Simulation summary

Compound & Space group & Case & Theory & Remark & Result & experimental value \\
\hline
Ca$_{4}$Al$_{4}$P$_{4}$CN$_{3}$ & I4mm, tetragonal & keeping the Ca$_{4}$Fe$_{4}$P$_{4}$CN$_{3}$ lattice & hybrid DFT (HSE06) & - & DOS within ~0.4 eV of E$_{F}$ 0.207 states/eV per atom & - \\
Sb$_{3}$S$_{4}$ & P6$_{3}$/m, hexagonal & - & DFT (PBEsol) & - & DOS within ~0.4 eV of E$_{F}$ 0.391 states/eV per atom & - \\
TiPd$_{6}$Ge$_{6}$ & P6/mmm, hexagonal & - & HISS & - & DOS within ~0.4 eV of E$_{F}$ 0.289 states/eV per atom; spin polarization near the Fermi level 10.99 %; maximum spin magnetic moment on a single atom 1.506 μ_B & - \\
VCo$_{3}$ & P6$_{3}$/mmc, hexagonal & under biaxial strain of -3% in the (10$\bar{1}$0) plane & DFT (r2SCAN) & - & DOS within ~0.4 eV of E$_{F}$ 0.786 states/eV per atom; energy relative to the unstrained structure 36.38 meV/atom; mean in-plane stress (negative in compression) -19.42 GPa & - \\
Ga5Al3N7As & P3m1 & - & DFT (r2SCAN) & - & DOS within ~0.4 eV of E$_{F}$ 0.077 states/eV per atom & - \\
MnCr$_{2}$GeS$_{6}$ & R3, rhombohedral & R3 chemical order, 38% hetero-pairs & DFT (r2SCAN) & - & DOS within ~0.4 eV of E$_{F}$ 0.291 states/eV per atom; spin polarization near the Fermi level 47.91 %; maximum spin magnetic moment on a single atom 4.259 μ_B; E − E(R3 order, 100% unlike pairs) 1.360 meV/atom & - \\
BaSrCdLaTe$_{4}$ & Imma, orthorhombic & Imma chemical order, 50% hetero-pairs & WC & doubtful: the average over energy may be far from the value at the Fermi level itself, and can even change the other way & DOS within ~0.4 eV of E$_{F}$ 0.442 states/eV per atom & - \\
Zr2CrMnCo2 & Cmcm & -1.5% biaxial strain in the (100) plane & hybrid DFT (HSE06) & doubtful: it relaxed to a cell whose proportions differ from the given one's by over 8% & DOS within ~0.4 eV of E$_{F}$ 0.555 states/eV per atom; spin polarization near the Fermi level -14.85 %; maximum spin magnetic moment on a single atom 3.832 μ_B; energy relative to the unstrained structure 7.495 meV/atom; mean in-plane stress (negative in compression) -3.287 GPa & - \\
Pt$_{2}$NiAl$_{3}$ & Fmmm, orthorhombic & - & DFT (PBEsol) & - & DOS within ~0.4 eV of E$_{F}$ 0.596 states/eV per atom; configurational energy (P$\bar{4}$m2 ordering taken as zero) 29.32 meV/atom & - \\
Co$_{3}$Pt$_{5}$ & Cmmm, orthorhombic & treated as non-magnetic & DFT (PBEsol) & - & DOS within ~0.4 eV of E$_{F}$ 2.005 states/eV per atom; total energy with respect to the ferromagnetically initialised solution 309.9 meV per Co atom & - \\
niobium ditelluride & P$\bar{6}$m2, hexagonal & - & rVV10 & - & DOS within ~0.4 eV of E$_{F}$ 0.814 states/eV per atom & - \\
AgCuHgGeTe4 & P1 & - & N12 & - & DOS within ~0.4 eV of E$_{F}$ 0.277 states/eV per atom & - \\
AlB2-type manganese diboride & - & - & hybrid DFT (HSE06) & - & DOS within ~0.4 eV of E$_{F}$ 0.070 states/eV per atom; maximum spin magnetic moment on a single atom 3.468 μ_B & ordered moment 2.6 μB (powder, for Mn, neutron diffraction) \\
Be2Ag4SiGeTe8 & Amm2 & - & DFT-LDA & - & DOS within ~0.4 eV of E$_{F}$ 0.260 states/eV per atom & - \\
Ca$_{3}$V$_{2}$O$_{7}$ & I4/mmm, tetragonal & - & DFT (r2SCAN) & - & DOS within ~0.4 eV of E$_{F}$ 0.294 states/eV per atom & - \\
TiMoSi$_{6}$C$_{8}$ & R3m, rhombohedral & - & GFN1-xTB (tight binding) & - & DOS within ~0.4 eV of E$_{F}$ 0.387 states/eV per atom & - \\
AgPAsN & C2, monoclinic & C2 chemical order, 36% hetero-pairs & DFT-LDA & doubtful: the cells may differ in a second way, such as a distortion that only some of them made, so their differences needn't come from the stated change & DOS within ~0.4 eV of E$_{F}$ 0.222 states/eV per atom & - \\
phosphorus & Cmme, orthorhombic & - & DFT-LDA & doubtful: it relaxed to a cell whose proportions differ from the given one's by over 8% & DOS within ~0.4 eV of E$_{F}$ 0.449 states/eV per atom & - \\
TiWCo$_{9}$Cu & R3m, rhombohedral & -0.75% [1$\bar{1}$00] uniaxial strain & DFT (PBEsol) & - & DOS within ~0.4 eV of E$_{F}$ 1.097 states/eV per atom; spin polarization near the Fermi level -45.72 %; maximum spin magnetic moment on a single atom 1.367 μ_B; energy relative to the unstrained structure 0.552 meV/atom; axial stress under uniaxial loading (tensile positive) -2.128 GPa & - \\
Ti$_{3}$IrNi$_{3}$Si$_{5}$ & R3m, rhombohedral & - & DFT (PBEsol) & - & DOS within ~0.4 eV of E$_{F}$ 0.496 states/eV per atom & - \\
MgCd$_{3}$Te$_{4}$ & P2$_{1}$/m, monoclinic & - & DFT (PBEsol) & - & DOS within ~0.4 eV of E$_{F}$ 0.395 states/eV per atom & - \\
Ba$_{3}$OsSb$_{2}$O$_{6}$ & P$\bar{3}$m1, trigonal & - & PBEsol+SOC & - & DOS within ~0.4 eV of E$_{F}$ 0.355 states/eV per atom & - \\
HfTaO$_{4}$ & P4/nmm, tetragonal & 15 GPa & revTPSS & doubtful: the average over energy may be far from the value at the Fermi level itself, and can even change the other way & DOS within ~0.4 eV of E$_{F}$ 0.635 states/eV per atom & - \\
Ir$_{8}$Li$_{3}$CuGe$_{4}$ & I4/mmm, tetragonal & - & r2SCAN+SOC & - & DOS within ~0.4 eV of E$_{F}$ 0.314 states/eV per atom & - \\